Relaxed structures from a DFT study of Pt on Ge's site in GeO2 (P3121)

They can include metastable forms and reference structures, such as a clean host or a free molecule. Learned potentials proposed many of the starting structures, and made any amorphous part.

A periodic cell (23 Ge, 48 O and 1 Pt atoms, charge -3, net moment 1 μB), relaxed in DD-RSH-CAM with forces of up to 0.17 eV/Å left:
72
Lattice="-4.9875 -8.6387 0 -9.9751 0 0 0 0 -11.3487" pbc="T T T"
Ge -11.045 -1.927 -11.347
Ge -6.14 -1.791 -11.252
Ge -13.585 -6.385 -11.233
O -4.242 -4.809 -10.859
O -1.756 -0.427 -10.873
O -9.224 -4.731 -10.83
O -6.592 -0.284 -10.693
O -8.66 -7.317 -10.053
O -11.155 -2.992 -10.025
O -6.192 -3.042 -10.048
O -13.771 -7.326 -9.864
Ge -7.69 -8.622 -9.514
Ge -5.184 -4.309 -9.524
Ge -10.136 -4.247 -9.422
O -8.802 -1.531 -9.066
O -11.238 -5.454 -8.955
O -6.213 -5.546 -8.912
O -3.685 -1.259 -8.943
Pt -12.601 -8.546 -8.782
O -6.708 -8.161 -8.192
O -4.194 -3.844 -8.197
O -9.123 -3.963 -8.098
Ge -11.334 -6.782 -7.824
Ge -6.16 -6.648 -7.599
Ge -8.373 -2.417 -7.622
Ge -3.63 -2.34 -7.597
O -6.885 -1.254 -7.574
O -9.693 -6.969 -7.156
O -2.022 -2.558 -7.047
O -4.605 -6.88 -6.938
O -7.258 -3.24 -6.474
O -12.042 -6.039 -6.35
O -7.157 -6.183 -6.294
O -4.551 -1.809 -6.272
O -9.442 -1.712 -6.343
Ge -6.257 -1.943 -5.887
Ge -8.799 -6.366 -5.835
Ge -11.01 -1.95 -5.774
Ge -3.619 -6.228 -5.688
O -9.329 -4.888 -5.159
O -1.7 -0.471 -5.175
O -4.237 -4.725 -5.144
O -6.693 -0.41 -5.144
O -8.777 -7.441 -4.471
O -11.128 -2.997 -4.395
O -13.637 -7.285 -4.323
O -6.029 -2.759 -4.262
Ge -7.676 -8.604 -3.866
Ge -12.636 -8.597 -3.829
Ge -10.178 -4.293 -3.809
Ge -5.174 -4.141 -3.817
O -8.667 -1.218 -3.264
O -11.211 -5.503 -3.166
O -6.15 -5.437 -3.218
O -3.623 -1.215 -3.176
O -6.692 -8.027 -2.576
O -11.69 -8.126 -2.468
O -9.136 -3.803 -2.524
O -4.131 -3.81 -2.48
Ge -11.132 -6.63 -1.862
Ge -6.06 -6.568 -1.93
Ge -8.547 -2.294 -1.93
Ge -3.601 -2.311 -1.852
O -9.499 -6.827 -1.37
O -4.504 -6.894 -1.304
O -1.989 -2.556 -1.316
O -6.981 -2.472 -1.288
O -9.503 -1.662 -0.662
O -7.01 -6.011 -0.603
O -12.017 -6.051 -0.53
O -4.505 -1.729 -0.528
Ge -8.61 -6.224 -0.027

A periodic cell (23 Ge, 48 O and 1 Pt atoms, charge -4), relaxed in DD-RSH-CAM with forces of up to 0.21 eV/Å left:
72
Lattice="-4.9875 -8.6387 0 -9.9751 0 0 0 0 -11.3487" pbc="T T T"
Ge -13.537 -6.543 -10.992
O -9.291 -4.757 -10.824
O -1.618 -0.391 -10.84
O -4.231 -4.955 -10.663
O -6.155 -2.85 -10.32
O -8.575 -7.26 -10.053
O -11.147 -2.98 -10.048
O -13.574 -7.608 -9.693
Ge -5.271 -4.124 -9.577
Ge -7.601 -8.557 -9.511
Ge -10.281 -4.346 -9.461
O -11.367 -5.555 -8.991
O -3.654 -1.145 -9.029
O -6.367 -5.327 -8.939
O -8.477 -1.705 -8.932
Pt -7.239 -0.085 -8.587
O -6.679 -7.995 -8.187
O -4.426 -3.602 -8.192
O -9.395 -4.088 -8.027
Ge -11.258 -6.839 -7.772
Ge -6.205 -6.441 -7.638
Ge -4.058 -2.014 -7.569
O -5.87 -1.256 -7.589
Ge -8.687 -2.585 -7.517
O -9.606 -6.887 -7.116
O -4.616 -6.657 -7.07
O -2.318 -2.355 -7.114
O -7.344 -3.089 -6.57
O -12.018 -6.068 -6.329
O -7.141 -6.016 -6.263
O -9.72 -1.887 -6.302
O -4.452 -1.969 -5.861
Ge -6.21 -1.949 -5.88
Ge -8.771 -6.267 -5.772
Ge -3.638 -6.182 -5.748
Ge -1.348 -2.076 -5.747
O -6.978 -0.489 -5.33
O -4.248 -4.702 -5.161
O -9.418 -4.86 -5.064
O -1.673 -0.513 -5.061
O -8.702 -7.369 -4.441
O -13.766 -7.287 -4.424
O -11.379 -3.182 -4.383
O -6.221 -2.884 -4.276
Ge -12.783 -8.612 -3.945
Ge -7.639 -8.543 -3.807
Ge -5.167 -4.128 -3.826
Ge -10.363 -4.416 -3.688
O -8.83 -1.162 -3.258
O -6.011 -5.474 -3.14
O -3.636 -1.127 -3.144
O -11.207 -5.68 -2.932
O -11.632 -8.224 -2.758
O -4.029 -3.779 -2.572
O -6.671 -8.001 -2.491
O -9.233 -3.78 -2.529
Ge -8.558 -2.299 -1.999
Ge -3.441 -2.316 -1.935
Ge -5.99 -6.569 -1.821
Ge -11.158 -7.021 -1.63
O -6.928 -2.477 -1.515
O -9.45 -6.918 -1.353
O -1.819 -2.479 -1.404
O -4.533 -7.021 -1.058
O -7.015 -5.899 -0.605
O -4.322 -1.851 -0.566
O -9.36 -1.725 -0.584
O -12.07 -6.137 -0.472
Ge -6.021 -1.657 -0.25
O -6.346 -0.005 -0.24
Ge -8.604 -6.212 -0.05
Ge -10.952 -1.901 -0.007

A periodic cell (23 Ge, 48 O and 1 Pt atoms, charge +2), relaxed in DD-RSH-CAM with forces of up to 0.25 eV/Å left:
72
Lattice="-4.9875 -8.6387 0 -9.9751 0 0 0 0 -11.3487" pbc="T T T"
Ge -8.627 -6.305 -11.327
Ge -11.105 -2.028 -11.343
O -4.312 -4.6 -10.924
O -9.222 -4.793 -10.778
O -1.731 -0.515 -10.814
O -6.724 -0.409 -10.807
O -8.66 -7.355 -9.972
O -4.247 -7.065 -10.02
O -6.26 -2.943 -10.031
O -11.102 -3.023 -9.926
O -7.681 -0.721 -9.914
Ge -5.266 -4.236 -9.532
Ge -2.675 -0.014 -9.476
Ge -10.18 -4.373 -9.429
O -11.171 -5.691 -8.901
O -6.307 -5.468 -8.941
O -3.714 -1.237 -8.891
Pt -13.251 -8.057 -8.844
O -6.61 -8.157 -8.187
O -4.25 -3.86 -8.2
O -9.206 -4.097 -8.022
Ge -6.061 -6.615 -7.708
Ge -3.67 -2.366 -7.606
O -11.996 -7.983 -7.513
Ge -11.033 -6.526 -7.413
O -4.332 -6.813 -7.317
O -2.079 -2.601 -7.012
O -9.438 -6.896 -6.937
O -7.096 -2.865 -6.703
Ge -8.721 -3.32 -6.613
O -6.868 -6.092 -6.265
O -4.57 -1.778 -6.27
O -11.919 -5.727 -6.169
O -9.597 -1.958 -6.102
Ge -13.524 -6.226 -5.787
Ge -8.446 -6.335 -5.667
Ge -1.284 -1.989 -5.634
Ge -6.087 -2.037 -5.549
O -9.083 -4.641 -5.296
O -4.347 -4.831 -5.216
O -1.808 -0.453 -5.12
O -6.63 -0.503 -5.038
O -13.674 -7.413 -4.569
O -8.621 -7.257 -4.256
O -11.311 -3.129 -4.336
O -6.147 -3.053 -4.175
Ge -12.706 -8.623 -3.821
Ge -5.182 -4.402 -3.766
Ge -10.207 -4.3 -3.796
Ge -2.733 -0.01 -3.731
O -11.063 -5.68 -3.306
O -6.234 -5.661 -3.276
O -8.746 -1.252 -3.287
O -3.705 -1.332 -3.258
O -9.145 -3.851 -2.556
O -4.144 -3.957 -2.467
O -6.746 -8.231 -2.394
O -11.849 -8.113 -2.421
Ge -11.144 -6.658 -1.869
Ge -6.172 -6.694 -1.903
Ge -3.612 -2.416 -1.915
Ge -8.624 -2.322 -1.947
O -4.536 -6.85 -1.411
O -7.016 -2.542 -1.407
O -9.567 -6.936 -1.274
O -2.029 -2.675 -1.308
O -7.039 -6.058 -0.571
O -9.517 -1.791 -0.59
O -4.518 -1.722 -0.62
O -12.057 -6.016 -0.544
Ge -3.731 -6.122 -0.096
Ge -6.109 -1.981 -0.081

A periodic cell (23 Ge, 48 O and 1 Pt atoms, charge +2), relaxed in DD-RSH-CAM with forces of up to 0.34 eV/Å left:
72
Lattice="-4.9875 -8.6387 0 -9.9751 0 0 0 0 -11.3487" pbc="T T T"
Ge -8.62 -6.303 -11.336
Ge -11.108 -2.063 -11.309
O -4.323 -4.606 -10.948
O -9.226 -4.802 -10.77
O -1.727 -0.544 -10.798
O -6.691 -0.378 -10.742
O -4.282 -7.16 -10.153
O -8.643 -7.362 -9.989
O -6.239 -2.933 -10.027
O -11.13 -3.075 -9.907
O -7.591 -0.667 -9.892
Ge -5.245 -4.248 -9.542
Ge -2.665 -0.015 -9.471
Ge -10.193 -4.421 -9.411
O -11.143 -5.756 -8.881
O -6.299 -5.466 -8.947
O -3.712 -1.235 -8.892
Pt -13.337 -7.941 -8.711
O -6.605 -8.152 -8.177
O -4.248 -3.858 -8.202
O -9.193 -4.095 -8.032
Ge -6.086 -6.601 -7.7
O -11.827 -8.178 -7.593
Ge -3.683 -2.358 -7.602
Ge -11.02 -6.667 -7.422
O -4.343 -6.793 -7.293
O -2.096 -2.602 -7.002
O -9.396 -6.91 -6.941
O -7.102 -2.866 -6.7
Ge -8.728 -3.312 -6.621
O -6.865 -6.061 -6.257
O -4.586 -1.759 -6.274
O -11.901 -5.819 -6.191
O -9.606 -1.955 -6.102
Ge -13.507 -6.215 -5.754
Ge -8.446 -6.322 -5.663
Ge -6.11 -2.004 -5.561
Ge -1.292 -1.988 -5.632
O -9.091 -4.638 -5.288
O -4.328 -4.808 -5.217
O -1.807 -0.446 -5.125
O -6.672 -0.489 -5.023
O -13.697 -7.395 -4.537
O -8.62 -7.244 -4.251
O -11.317 -3.129 -4.335
O -6.143 -3.018 -4.181
Ge -12.73 -8.611 -3.792
Ge -5.19 -4.374 -3.779
Ge -10.208 -4.298 -3.799
Ge -7.719 -8.638 -3.739
O -11.066 -5.675 -3.307
O -6.272 -5.615 -3.308
O -3.692 -1.326 -3.259
O -8.787 -1.225 -3.252
O -9.152 -3.838 -2.553
O -4.155 -3.938 -2.474
O -6.746 -8.208 -2.408
O -11.85 -8.114 -2.403
Ge -6.182 -6.66 -1.943
Ge -11.153 -6.645 -1.865
Ge -3.589 -2.413 -1.923
Ge -8.653 -2.311 -1.929
O -4.532 -6.784 -1.516
O -7.029 -2.49 -1.407
O -9.575 -6.934 -1.273
O -2.014 -2.68 -1.304
O -12.08 -6.018 -0.551
O -7.041 -6.037 -0.597
O -4.504 -1.709 -0.629
O -9.51 -1.822 -0.536
Ge -3.766 -6.153 -0.122
Ge -6.079 -2.016 -0.094

A periodic cell (23 Ge, 48 O and 1 Pt atoms, charge +1, net moment 3 μB), relaxed in DD-RSH-CAM:
72
Lattice="-4.9875 -8.6387 0 -9.9751 0 0 0 0 -11.3487" pbc="T T T"
Ge -8.623 -6.304 -11.347
O -9.261 -4.809 -10.801
O -1.719 -0.486 -10.801
O -6.38 -0.294 -10.813
O -4.236 -4.949 -10.698
O -13.855 -7.859 -10.549
O -6.169 -2.999 -10.054
O -8.679 -7.37 -10.005
O -11.273 -3.086 -10.022
Ge -10.231 -4.328 -9.474
Pt -7.607 -0.013 -9.461
Ge -2.686 -0.006 -9.461
Ge -5.243 -4.324 -9.445
O -11.163 -5.649 -8.865
O -6.286 -5.565 -8.897
O -3.686 -1.288 -8.922
O -8.863 -0.793 -8.361
O -9.221 -3.704 -8.224
O -11.359 -8.362 -8.114
O -6.714 -8.163 -8.118
O -4.273 -3.845 -8.117
Ge -6.142 -6.647 -7.562
Ge -3.635 -2.349 -7.575
Ge -10.988 -6.714 -7.528
Ge -8.688 -2.31 -7.412
O -4.493 -6.821 -7.108
O -9.38 -6.846 -7.009
O -2.042 -2.61 -6.989
O -7.041 -2.53 -7.029
O -4.53 -1.705 -6.255
O -11.966 -6.211 -6.227
O -6.952 -6.042 -6.171
O -9.549 -1.863 -6.023
Ge -13.603 -6.316 -5.71
Ge -6.12 -1.955 -5.68
Ge -8.561 -6.243 -5.617
Ge -1.228 -2.02 -5.595
O -9.234 -4.751 -5.111
O -4.185 -4.8 -5.136
O -6.776 -0.477 -5.121
O -1.795 -0.479 -5.123
O -13.755 -7.405 -4.393
O -6.184 -3.047 -4.366
O -8.73 -7.341 -4.312
O -11.29 -3.095 -4.261
Ge -5.198 -4.338 -3.826
Ge -7.754 -0.007 -3.785
Ge -2.762 -0.004 -3.788
Ge -10.193 -4.312 -3.745
O -6.293 -5.556 -3.308
O -3.736 -1.311 -3.267
O -11.177 -5.604 -3.204
O -8.765 -1.249 -3.175
O -11.761 -8.177 -2.451
O -6.788 -8.168 -2.45
O -4.239 -3.898 -2.461
O -9.177 -3.852 -2.436
Ge -6.213 -6.631 -1.974
Ge -3.567 -2.405 -1.958
Ge -11.109 -6.697 -1.891
Ge -8.614 -2.341 -1.86
O -4.561 -6.797 -1.542
O -1.96 -2.605 -1.4
O -9.516 -6.943 -1.321
O -6.976 -2.453 -1.345
O -7.03 -6.041 -0.581
O -4.392 -1.797 -0.571
O -12.029 -6.129 -0.538
O -9.475 -1.835 -0.459
Ge -3.7 -6.347 -0.153
Ge -11.126 -2.003 -0.008
Ge -5.997 -1.942 -0.049

A periodic cell (24 Ge and 48 O atoms), relaxed in HSE06 with forces of up to 0.22 eV/Å left:
72
Lattice="-4.9875 -8.6387 0 -9.9751 0 0 0 0 -11.3487" pbc="T T T"
O -9.262 -4.733 -10.853
O -1.777 -0.41 -10.852
O -4.281 -4.72 -10.837
O -6.759 -0.407 -10.845
O -13.753 -7.312 -9.978
O -8.775 -7.332 -9.982
O -11.238 -2.99 -9.965
O -6.285 -3.013 -9.989
Ge -12.72 -8.611 -9.471
Ge -7.738 -8.628 -9.469
Ge -10.217 -4.3 -9.462
Ge -5.254 -4.3 -9.456
O -11.246 -5.588 -8.92
O -6.278 -5.591 -8.916
O -8.758 -1.27 -8.939
O -3.77 -1.289 -8.933
O -11.727 -8.202 -8.102
O -6.725 -8.218 -8.113
O -9.186 -3.886 -8.122
O -4.255 -3.888 -8.091
Ge -11.105 -6.673 -7.566
Ge -6.118 -6.685 -7.569
Ge -8.59 -2.351 -7.587
Ge -3.613 -2.362 -7.572
O -9.463 -6.92 -7.059
O -4.472 -6.91 -7.061
O -6.943 -2.567 -7.079
O -1.968 -2.603 -7.069
O -6.965 -6.08 -6.175
O -11.956 -6.047 -6.182
O -9.448 -1.752 -6.189
O -4.454 -1.733 -6.181
Ge -13.6 -6.284 -5.674
Ge -8.609 -6.308 -5.67
Ge -11.094 -1.977 -5.682
Ge -6.098 -1.964 -5.677
O -1.739 -0.444 -5.151
O -9.216 -4.777 -5.131
O -4.233 -4.751 -5.134
O -6.708 -0.429 -5.142
O -13.749 -7.374 -4.326
O -8.772 -7.392 -4.316
O -11.243 -3.052 -4.322
O -6.261 -3.048 -4.322
Ge -10.227 -4.35 -3.781
Ge -5.24 -4.343 -3.772
Ge -7.728 -0.022 -3.791
Ge -2.749 -0.043 -3.79
O -11.262 -5.643 -3.268
O -6.27 -5.648 -3.27
O -3.767 -1.352 -3.275
O -8.752 -1.331 -3.287
O -11.756 -8.235 -2.403
O -6.769 -8.245 -2.407
O -9.253 -3.918 -2.404
O -4.268 -3.937 -2.387
Ge -11.133 -6.697 -1.89
Ge -6.145 -6.709 -1.894
Ge -8.633 -2.379 -1.902
Ge -3.652 -2.396 -1.884
O -9.492 -6.923 -1.379
O -4.508 -6.941 -1.364
O -6.993 -2.605 -1.381
O -2.014 -2.625 -1.358
O -6.995 -6.052 -0.519
O -11.987 -6.035 -0.525
O -9.491 -1.716 -0.54
O -4.509 -1.712 -0.531
Ge -8.641 -6.272 -0.01
Ge -3.656 -6.256 -0.011
Ge -6.145 -1.949 -0.009
Ge -1.148 -1.948 -0.007

A periodic cell (24 Ge and 48 O atoms), relaxed in DD-RSH-CAM with forces of up to 0.19 eV/Å left:
72
Lattice="-4.9875 -8.6387 0 -9.9751 0 0 0 0 -11.3487" pbc="T T T"
Ge -8.636 -6.3 -11.334
Ge -6.124 -1.972 -11.337
O -9.227 -4.785 -10.794
O -4.293 -4.771 -10.81
O -6.736 -0.453 -10.818
O -1.767 -0.473 -10.81
O -8.7 -7.364 -9.989
O -13.677 -7.335 -10.01
O -11.183 -3.031 -10
O -6.202 -2.998 -9.952
Ge -12.68 -8.62 -9.469
Ge -2.708 -0.004 -9.45
Ge -10.183 -4.307 -9.448
Ge -5.216 -4.304 -9.437
O -11.182 -5.58 -8.887
O -6.223 -5.567 -8.869
O -8.692 -1.257 -8.907
O -3.699 -1.278 -8.877
O -11.696 -8.169 -8.134
O -6.693 -8.179 -8.135
O -4.203 -3.866 -8.119
O -9.196 -3.839 -8.12
Ge -11.091 -6.672 -7.564
Ge -6.109 -6.675 -7.561
Ge -3.602 -2.365 -7.551
Ge -8.592 -2.334 -7.571
O -9.484 -6.897 -7.016
O -4.495 -6.902 -7.03
O -6.984 -2.564 -7.019
O -1.992 -2.595 -7.012
O -11.981 -6.084 -6.215
O -6.989 -6.109 -6.199
O -4.485 -1.782 -6.198
O -9.477 -1.749 -6.222
Ge -13.591 -6.318 -5.675
Ge -8.601 -6.32 -5.661
Ge -11.082 -1.993 -5.668
Ge -6.098 -1.995 -5.662
O -9.189 -4.812 -5.1
O -4.223 -4.821 -5.11
O -6.686 -0.489 -5.095
O -1.723 -0.497 -5.105
O -13.686 -7.41 -4.352
O -8.708 -7.412 -4.34
O -11.17 -3.073 -4.336
O -6.211 -3.092 -4.344
Ge -10.177 -4.351 -3.775
Ge -5.208 -4.36 -3.781
Ge -7.692 -0.033 -3.78
Ge -2.714 -0.042 -3.779
O -11.176 -5.637 -3.241
O -6.214 -5.634 -3.232
O -8.677 -1.33 -3.244
O -3.714 -1.321 -3.228
O -11.75 -8.19 -2.417
O -6.747 -8.208 -2.432
O -9.233 -3.884 -2.417
O -4.243 -3.894 -2.436
Ge -11.134 -6.684 -1.879
Ge -6.144 -6.7 -1.884
Ge -8.619 -2.377 -1.881
Ge -3.633 -2.39 -1.885
O -9.541 -6.933 -1.302
O -4.541 -6.922 -1.325
O -7.021 -2.612 -1.307
O -2.03 -2.613 -1.33
O -7.039 -6.076 -0.557
O -12.033 -6.022 -0.575
O -9.518 -1.734 -0.566
O -4.519 -1.776 -0.548
Ge -3.654 -6.269 -0.009
Ge -1.145 -1.974 -0.004

A periodic cell (23 Ge, 48 O and 1 Pt atoms, charge +6), relaxed in HSE06 with forces of up to 0.25 eV/Å left:
72
Lattice="-4.9875 -8.6387 0 -9.9751 0 0 0 0 -11.3487" pbc="T T T"
O -4.691 -4.315 -11.006
O -12.91 -8.547 -10.883
O -1.728 -0.475 -10.89
O -9.245 -4.674 -10.713
O -14.048 -8.347 -10.543
O -10.087 -8.145 -10.162
O -8.929 -7.576 -10.108
Pt -11.955 -6.97 -10.066
O -11.101 -2.872 -9.812
O -6.349 -2.897 -9.769
Ge -2.567 -0.34 -9.398
Ge -10.144 -4.2 -9.284
Ge -5.436 -4.291 -9.211
O -6.251 -5.774 -8.98
O -3.71 -1.532 -8.985
O -11.216 -5.569 -8.849
O -11.929 -7.931 -8.408
O -6.825 -8.278 -8.038
O -9.04 -4.114 -7.98
O -4.227 -4.049 -8.025
Ge -6.136 -6.763 -7.523
Ge -3.64 -2.485 -7.499
Ge -11.211 -6.742 -7.354
O -9.548 -6.986 -6.981
O -4.506 -6.976 -7.02
O -1.994 -2.681 -6.998
O -6.961 -3.002 -6.558
Ge -8.649 -3.267 -6.536
O -7.025 -6.017 -6.222
O -4.507 -1.688 -6.235
O -9.512 -1.857 -6.098
O -12.036 -6.055 -6.031
Ge -8.622 -6.34 -5.667
Ge -3.725 -6.374 -5.588
Ge -1.222 -1.918 -5.637
Ge -6.034 -1.959 -5.48
O -9.209 -4.624 -5.265
O -1.786 -0.333 -5.228
O -4.289 -4.804 -5.072
O -6.724 -0.407 -5.124
O -13.857 -7.454 -4.231
O -8.76 -7.248 -4.202
O -11.314 -2.953 -4.223
O -5.987 -2.848 -3.961
Ge -7.729 -8.612 -3.826
Ge -10.296 -4.261 -3.785
Ge -7.774 -0.082 -3.763
Ge -5.281 -4.391 -3.743
O -11.32 -5.605 -3.366
O -3.69 -1.363 -3.352
O -8.585 -1.54 -3.278
O -6.405 -5.572 -3.19
O -6.767 -8.303 -2.398
O -9.261 -4.077 -2.406
O -11.887 -8.204 -2.32
O -4.124 -4.023 -2.26
Ge -11.219 -6.662 -2.01
Ge -6.228 -6.747 -1.918
Ge -8.529 -2.568 -1.893
Ge -3.549 -2.262 -1.913
O -4.567 -6.705 -1.374
O -9.668 -6.918 -1.289
O -6.992 -3.124 -1.27
O -2.07 -2.809 -1.197
Ge -3.821 -5.232 -0.915
O -4.642 -1.682 -0.672
O -12.15 -5.846 -0.589
O -9.414 -1.864 -0.571
O -7.041 -6.153 -0.469
Ge -8.702 -6.036 -0.197
Ge -5.832 -2.775 -0.071
Ge -11.024 -2.036 -0.006

A periodic cell (23 Ge, 48 O and 1 Pt atoms, charge +5, net moment 1 μB), relaxed in HSE06 with forces of up to 0.86 eV/Å left:
72
Lattice="-4.9875 -8.6387 0 -9.9751 0 0 0 0 -11.3487" pbc="T T T"
O -6.723 -0.302 -11.282
Ge -11.048 -2.027 -11.211
O -9.297 -4.726 -10.818
O -1.828 -0.512 -10.772
O -4.109 -4.678 -10.745
O -13.679 -8.05 -10.151
Pt -11.542 -7.394 -10.225
O -8.912 -7.361 -10.073
O -6.211 -2.897 -9.915
O -11.164 -2.997 -9.756
O -4.539 -7.344 -9.696
Ge -7.749 -8.522 -9.472
Ge -5.269 -4.293 -9.467
Ge -10.197 -4.373 -9.378
O -11.231 -5.828 -8.988
O -6.331 -5.548 -8.926
O -3.857 -1.266 -8.884
O -11.345 -8.299 -8.529
O -6.86 -8.119 -8.065
O -4.202 -3.955 -8.128
O -9.23 -4.279 -7.951
Ge -11.052 -6.923 -7.46
Ge -6.178 -6.597 -7.529
Ge -3.666 -2.489 -7.441
O -4.537 -6.887 -7.062
O -2.019 -2.585 -7.006
O -9.424 -7.041 -6.926
Ge -8.713 -3.366 -6.59
O -7.02 -3.103 -6.61
O -4.596 -1.679 -6.254
O -11.978 -6.201 -6.219
O -6.994 -5.974 -6.12
O -9.517 -1.918 -6.128
Ge -13.63 -6.35 -5.668
Ge -8.581 -6.363 -5.579
Ge -1.211 -1.894 -5.623
Ge -6.12 -2.074 -5.51
O -9.194 -4.644 -5.23
O -6.868 -0.542 -5.238
O -1.802 -0.338 -5.161
O -4.142 -4.772 -5.073
O -13.777 -7.387 -4.284
O -11.329 -2.971 -4.249
O -8.758 -7.302 -4.141
O -5.943 -2.931 -3.993
Ge -7.764 -0.068 -3.816
Ge -5.153 -4.435 -3.715
Ge -10.255 -4.212 -3.748
Ge -2.738 -0.026 -3.723
O -11.217 -5.604 -3.378
O -3.647 -1.447 -3.256
O -6.297 -5.614 -3.209
O -8.749 -1.358 -3.208
O -11.604 -8.274 -2.566
O -9.227 -3.934 -2.396
O -6.742 -8.304 -2.335
O -4.028 -4.124 -2.187
Ge -10.992 -6.745 -2.096
Ge -6.174 -6.743 -1.882
Ge -8.616 -2.397 -1.825
Ge -3.487 -2.367 -1.813
O -9.43 -6.923 -1.399
O -4.49 -6.815 -1.415
O -6.984 -2.731 -1.317
O -1.942 -2.802 -1.175
Ge -3.653 -5.423 -0.863
O -11.975 -6.13 -0.656
O -6.938 -6.083 -0.452
O -4.438 -1.749 -0.505
O -9.434 -1.76 -0.416
Ge -8.606 -6.204 -0.049
Ge -6.083 -2.021 -0.044

A periodic cell (23 Ge, 48 O and 1 Pt atoms, charge +5, net moment 1 μB), relaxed in HSE06 with forces of up to 0.39 eV/Å left:
72
Lattice="-4.9875 -8.6387 0 -9.9751 0 0 0 0 -11.3487" pbc="T T T"
O -6.523 -0.196 -11.295
Ge -11.046 -2.03 -11.224
O -9.299 -4.734 -10.81
O -1.806 -0.507 -10.777
O -4.109 -4.723 -10.733
O -13.734 -8.18 -10.166
Pt -11.596 -7.339 -10.187
O -8.875 -7.356 -10.042
O -6.208 -2.884 -9.901
O -4.662 -7.535 -9.802
O -11.164 -2.991 -9.761
Ge -7.72 -8.527 -9.466
Ge -5.273 -4.292 -9.478
Ge -10.192 -4.361 -9.375
O -11.238 -5.809 -8.964
O -6.328 -5.558 -8.946
O -3.812 -1.286 -8.871
O -11.45 -8.258 -8.493
O -6.825 -8.133 -8.059
O -4.196 -3.975 -8.138
O -9.226 -4.273 -7.95
Ge -6.162 -6.594 -7.542
Ge -11.076 -6.914 -7.428
Ge -3.652 -2.525 -7.429
O -4.507 -6.841 -7.099
O -2.013 -2.639 -6.971
O -9.434 -7.043 -6.932
Ge -8.711 -3.372 -6.58
O -7.018 -3.11 -6.615
O -4.603 -1.67 -6.29
O -11.966 -6.163 -6.177
O -6.986 -5.99 -6.13
O -9.515 -1.924 -6.118
Ge -3.659 -6.321 -5.675
Ge -8.575 -6.372 -5.588
Ge -1.205 -1.915 -5.601
Ge -6.123 -2.063 -5.529
O -6.882 -0.534 -5.271
O -9.182 -4.652 -5.227
O -1.817 -0.364 -5.157
O -4.154 -4.746 -5.078
O -13.811 -7.387 -4.318
O -8.759 -7.309 -4.15
O -11.311 -2.984 -4.222
O -5.95 -2.908 -4.004
Ge -7.782 -0.056 -3.85
Ge -5.165 -4.413 -3.718
Ge -10.229 -4.221 -3.727
Ge -2.749 -0.036 -3.72
O -11.193 -5.603 -3.351
O -6.306 -5.602 -3.227
O -3.665 -1.446 -3.237
O -8.765 -1.34 -3.219
O -11.619 -8.268 -2.612
O -9.176 -3.924 -2.398
O -6.756 -8.296 -2.336
O -4.046 -4.119 -2.185
Ge -11 -6.766 -2.081
Ge -6.19 -6.731 -1.897
Ge -8.6 -2.37 -1.834
Ge -3.494 -2.369 -1.796
O -9.444 -6.945 -1.373
O -4.506 -6.816 -1.431
O -6.965 -2.645 -1.305
O -1.934 -2.803 -1.19
Ge -3.666 -5.427 -0.874
O -11.993 -6.126 -0.663
O -6.949 -6.062 -0.471
O -9.429 -1.752 -0.42
O -4.404 -1.79 -0.445
Ge -8.607 -6.216 -0.035
Ge -6.075 -1.962 -0.007

A periodic cell (23 Ge, 48 O and 1 Pt atoms, charge +4), relaxed in HSE06 with forces of up to 0.78 eV/Å left:
72
Lattice="-4.9875 -8.6387 0 -9.9751 0 0 0 0 -11.3487" pbc="T T T"
O -6.592 -0.233 -11.284
Ge -11.041 -1.98 -11.215
O -9.282 -4.774 -10.811
O -1.774 -0.456 -10.78
O -4.087 -4.702 -10.713
O -13.702 -8.072 -10.189
Pt -11.54 -7.373 -10.176
O -8.945 -7.436 -10.075
O -6.226 -2.912 -9.926
O -11.111 -2.98 -9.774
O -4.58 -7.395 -9.727
Ge -2.836 -0.037 -9.453
Ge -10.169 -4.361 -9.385
Ge -5.253 -4.274 -9.431
O -11.224 -5.802 -8.967
O -6.337 -5.543 -8.96
O -3.816 -1.361 -8.95
O -11.53 -8.247 -8.464
O -6.89 -8.128 -8.098
O -4.26 -3.952 -8.053
O -9.206 -4.278 -7.952
Ge -6.21 -6.619 -7.585
Ge -3.666 -2.399 -7.558
Ge -11.115 -6.895 -7.427
O -4.566 -6.878 -7.084
O -2.032 -2.631 -7.022
O -9.485 -7.042 -6.912
Ge -8.695 -3.361 -6.59
O -7.005 -3.101 -6.614
O -12.023 -6.142 -6.193
O -7.017 -5.99 -6.163
O -4.525 -1.732 -6.201
O -9.527 -1.933 -6.128
Ge -3.712 -6.329 -5.68
Ge -1.239 -1.931 -5.659
Ge -8.592 -6.371 -5.597
Ge -6.069 -2.077 -5.529
O -6.852 -0.547 -5.278
O -9.185 -4.648 -5.229
O -1.794 -0.364 -5.178
O -4.19 -4.775 -5.039
O -13.804 -7.41 -4.324
O -8.747 -7.314 -4.157
O -11.316 -2.972 -4.247
O -5.985 -2.921 -3.986
Ge -7.759 -0.068 -3.867
Ge -5.186 -4.414 -3.684
Ge -10.234 -4.202 -3.743
Ge -2.73 -0.044 -3.748
O -11.195 -5.59 -3.363
O -3.647 -1.451 -3.253
O -6.324 -5.601 -3.181
O -8.729 -1.357 -3.232
O -11.609 -8.257 -2.619
O -6.728 -8.311 -2.365
O -9.191 -3.918 -2.404
O -4.041 -4.115 -2.17
Ge -10.992 -6.75 -2.095
Ge -6.186 -6.753 -1.874
Ge -8.588 -2.376 -1.835
Ge -3.474 -2.365 -1.806
O -9.427 -6.928 -1.409
O -4.496 -6.804 -1.421
O -6.957 -2.669 -1.305
O -1.923 -2.788 -1.181
Ge -3.657 -5.422 -0.847
O -11.979 -6.13 -0.664
O -4.413 -1.754 -0.496
O -6.948 -6.116 -0.442
O -9.424 -1.738 -0.443
Ge -8.607 -6.275 -0.015
Ge -6.059 -1.976 -0.01
